First-principles data

DD-PBE0 on r2SCAN+rVV10 geometries predicts that dysprosium-doped TiO$_2$ anatase (2 Dy in place of titanium and 1 vacant oxygen site in 16 formula units) (lowest arrangement found, stress-free, space group P1) (remark: not checked against measurements; the anatase cell is probably only metastable; 4f levels left out) has a calculated E$_g$ of 3.8 eV.

HSE06-D3(BJ)//r2SCAN+rVV10 predicts that the reaction ZrI2* + 2 F* → Zr vacancy + ZrF2I2(g) at a top Zr atom (originally bonded to already come out onto the surface, 6.4 Å from its site, and has 6 F) on fluorinated monoclinic ZrO2(-111), with 18.0 F per nm² (in a rebuilt form of the surface, 1.33 nm² cell) (remark: not checked against measurements; a state may be metastable; the surface has many rebuilt forms, and lower ones may exist; the surface is metastable, as it has a lower form) has a desorption energy of the volatile etch product of 2.53 eV.

harmonic transition-state theory on optB88-vdW//rev-vdW-DF2 gives the splitting of surface-bound HCl into adsorbed chlorine and hydrogen atoms on Rh(111) (remark: the same calculation in rev-vdW-DF2 missed its lab check on barriers; no saddle was found on the path) a log₁₀(k_−1/s⁻¹), reverse step, per site with θ = 1 for each reacting adsorbate, T = 300 °C of 2.4 and a log₁₀ of the surface reaction probability per collision from the gas phase at 300 °C of 0.0.

r2SCAN+rVV10 predicts that ZB AlN:Mg,O (2.08% of cations replaced by Mg, 2.08% of anions by O) (stress-free, one quasi-random Al47MgN47O cell) (remark: not checked against measurements) has an energy referenced to the wurtzite polymorph of 49.8 meV per formula unit.

HSE06 on r2SCAN geometries gives an O atom (bonded to 3 In and 1 Zn; 2.60 Å from the defect) at interstitial H (charge -1; as H on metal; nearest metals Zn at 1.8 Å, In at 1.9 Å, In at 2.8 Å, Ga at 2.8 Å and In at 3.1 Å) in underdense amorphous InGaZnO$_4$ of density 5.24 g/cm³ (remark: such values missed their lab check; a learned potential made the glass; usually not the lowest form at this charge) a ¹⁷O quadrupolar coupling constant C_Q of 3.34 MHz.

rev-vdW-DF2//r2SCAN+rVV10 gives the etch reaction SnF4(s) + 4 HCl(g) → SnCl4(g) + 4 HF(g) of bulk SnF4 (I4/mmm) (remark: only r2SCAN+rVV10 has a lab check's verdict) an overall energy of reaction per atom etched of -0.01 eV.

ωB97X-D3(BJ) predicts that the bimolecular gas-phase exchange Ga(C$_2$H$_5$)$_3$ + BH$_3$ → GaH(C$_2$H$_5$)$_2$ + BH$_2$CH$_2$CH$_3$ has a Ga–C interatomic distance for the bond that reacts in the first reactant of 1.98 angstrom, a BO_Mayer(Ga–C) of the reacting bond in reactant 1 of 1.01, a q(Ga) (Hirshfeld, reactant 1) of 0.50 e, a length of the reacting B–H bond in the second reactant of 1.20 angstrom, a Mayer bond order (MBO) of the reactive B–H bond in the second reactant of 0.98 and a Hirshfeld charge on B in the second reactant of 0.18 e.

optB88-vdW//rev-vdW-DF2 predicts that cyclo[C(CHCH)CHCHCHCH] adsorbed on Ni(111) (remark: the same calculation in rev-vdW-DF2 missed its lab check) has an E$_f$ (vs. CH$_4$(g), H$_2$(g)) of 6.49 eV.

r2SCAN-D4//PBE0-D3(BJ) predicts that the gas-phase reaction Al(CH3CH(CH2)CH3)2(EtCp) → Al(CH3CH(CH2)CH3)(EtCp)(CH3) + CH3CHCH2 (remark: not checked against measurements) has a ΔH_298K of reaction of 80.5 kJ mol⁻¹.

PBE0-D3(BJ)/SMD//B3LYP-D4 gives Si-C bond breaking by HF$_2$⁻ in the water-solvated SiF$_3$-CH$_3$ cluster model of a low-permittivity organosilicate (1 further explicit water, etchant at 1 mol/L, associative path) (remark: this method missed its lab check; with so few waters the separated reactants lie too high, so the etchant seems too reactive) a G$_{rel}$ of the reactant complex (RC) at 25 °C, with the infinitely separated reactants set to zero of 32.4 kJ mol⁻¹, a G(TS1) − G(separated reactants) for Si–F bond formation with H transfer at 25 °C of 35.9 kJ mol⁻¹, a free energy of the adduct intermediate relative to the isolated reactants at 25 °C of 9.3 kJ mol⁻¹, a Gibbs energy of the second transition state relative to the separated reactants (Si-F forms, Si-C breaks and 2 H transfers, 25 °C) of 131.1 kJ/mol and a Gibbs free energy change from the separated reactants to the product complex at 25 °C of -102.7 kJ mol⁻¹.

r2SCAN gives P on Si's site at the C core of the basal 90° Shockley partial in SiC (P63mc) (4H polytype, Burgers vector 1/3⟨1-100⟩, line along ⟨11-20⟩, glide plane (0001), core structure: glide set, with the double-period reconstruction, one defect per 12.3 Å of line) a nearest-neighbour distance of P in the bulk, charge state +1 of 1.82 angstrom and a Löwdin atomic charge on P in the bulk (q = +1) of 1.30 e.

LDA gives rutile TiO2 with 1 Sc for Ti and 1 V for Ti in 8 formula units (lowest arrangement found, stress-free, space group P1, the ideal rutile cell's axes a ≤ b) (remark: not checked against measurements) a cell length a of 4.579 angstrom, a lattice parameter b of 4.583 angstrom, a lattice parameter c of 2.935 angstrom, a V/f.u. of 30.79 Å³ and a largest absolute difference between a cell angle and 90° of 0.6 degrees.

HSE06-D3(BJ)//r2SCAN+rVV10 gives the reaction Al* + 3 F* + 3 HBr(g) → Al vacancy + AlBr3(g) + 3 HF(g) at a top Al atom (originally bonded to 4 F and 2 O) on amorphous AlOF (a-AlOF) (in a rebuilt form of the surface, 1.39 nm² cell) (remark: r2SCAN+rVV10 missed its lab check on which materials etch; one site of one small amorphous model) an overall energy of reaction per atom etched of 5.66 eV.

r2SCAN ΔSCF on r2SCAN+rVV10 geometries gives a surface Ru atom (bonded to H, 6 Al and 4 Ru, and to Si of the adsorbate; 0.2 Å above the adsorbate-free surface's top heavy atom) beside intact adsorbed SiH3 on bare RuAl(110) (coverage 1.00 per nm²) (remark: its lab check passed, but had no case like this; partly dissociated, with a bond stretched by over 18%; at best metastable, as a reacted form is lower) a ruthenium 3d5/2 core-electron binding energy shift (ΔCEBE) from the same level in the substrate of 0.31 eV, a Ru 3d5/2 BE shift from the substrate line (initial-state part only) of 0.31 eV and a final-state (screening) contribution to the Ru 3d5/2 binding energy shift from the substrate line of 0.00 eV.

ωB97M-V//r2SCAN+rVV10 predicts that the reaction In* + CF3COOH(g) → In(CF3COO)* + H* (on O) at a top In atom (originally bonded to 5 O) on clean In$_2$O$_3$(111) surface of the bixbyite phase (1.78 nm² cell) (remark: not checked against measurements; a state may be metastable) has a reaction energy of ligand uptake of -2.54 eV.

r2SCAN+rVV10 gives an inhibitor layer of butylamine (bound by BuNH2 → C4H10N* + ½ H2) on clean (110) facet of Mo (1.54 nm² cell, 0.7 molecules per nm²) a mean nitrogen-molybdenum bond length to the surface of 2.18 angstrom, a mean net Bader charge of the largest adsorbed fragment per molecule of -0.56 e and an inhibitor-induced change in the dipole moment of the cell, relative to the uninhibited surface, positive if its positive end points away from the surface of 0.48 e Å.

HSE06 predicts that an Al dopant on a Ge site in rutile germanium(IV) oxide (P4$_2$/mnm) (remark: not checked against measurements) has an emission linewidth at room temperature for electron capture by the 0 charge state of 0.73 eV.

binary-encounter-Bethe (BEB) theory on Hartree-Fock orbitals with an ωB97M-V threshold gives gaseous TaCl2 (name: tantalum dichloride) (remark: not checked against measurements; Hartree-Fock's electronic state may differ from DFT's; a ground state's spin is unsure) an electron-impact ionisation rate coefficient for Maxwellian electrons at kT = 2 eV of 7.2e-16 m³/s, an electron-impact ionisation rate coefficient for Maxwellian electrons at kT = 3 eV of 4.3e-15 m³/s, an electron-impact ionisation rate coefficient for Maxwellian electrons at kT = 5 eV of 2.3e-14 m³/s and an electron-impact ionisation rate coefficient for Maxwellian electrons at kT = 10 eV of 9.8e-14 m³/s.

HSE06 gives a Rh dopant on a Zn site in zinc monoxide (net spin 1 μB at charge +2 and 2 μB at charge +1) (remark: such values missed their lab check) an emission linewidth at 0 K for electron capture by the +2 charge state of 0.49 eV.

r2SCAN on r2SCAN+rVV10 geometries predicts that Gd dopant on the Hf site at the 180° (100) domain wall in orthorhombic Pca2_1 HfO$_2$ (with the tetragonal pattern kept and the polar layers in register, charge -1, defect at (0, 0, 0) of the non-polar parent's cell, one defect per 51 Å² of wall, wall moving with oxygen staying in its cation tetrahedron) (remark: not checked against measurements; depends on the cell's width) has a total barrier to moving the same area of domain wall with no defect present of 0.321 eV.

transition-state theory on optB88-vdW//r2SCAN+rVV10 predicts that the reaction O-H* + GeCl4 → O-GeCl3* + HCl on SiOCH, modeled as methylated amorphous SiO$_2$ with 2.8 Si-CH$_3$ and 1.4 OH per nm² (1.45 nm² cell, gas at 10 Pa) (remark: not checked against measurements; one patch of a glass that a learned potential made; the slab may have a lower form) has an Arrhenius activation energy for product desorption into the gas phase at 250 °C of 0.27 eV and a lg(k$_{des}$/s⁻¹) for gaseous product desorption, T = 250 °C of 11.7.

r2SCAN+rVV10 gives non-polar orthorhombic (Pbcn) HfO2 with Al on 12.5% of the cation sites, Ge on 6.25% of the cation sites and compensating vacancies on 3.12% of the O sites (stress-free, one quasi-random Hf26Al4Ge2O62 cell) a volume per cation site of 34.76 Å³.

PBE0-D3(BJ) gives gaseous ZnMe(CH2Ph) a shortest Zn-C bond in the coordination sphere of the central atom of 1.925 angstrom, a longest Zn-C bond length, centre to ligand of 1.948 angstrom, a q(Zn) of the central atom, IAO of 1.18 e and a Bader partial charge on the Zn centre of 0.82 e.

PBEsol predicts that cubic Al1 Li2 Pd1 (F$\bar{4}$3m) has an a-axis length of 6.035 angstrom. As measured, it has a = 6.033 Å (diffraction).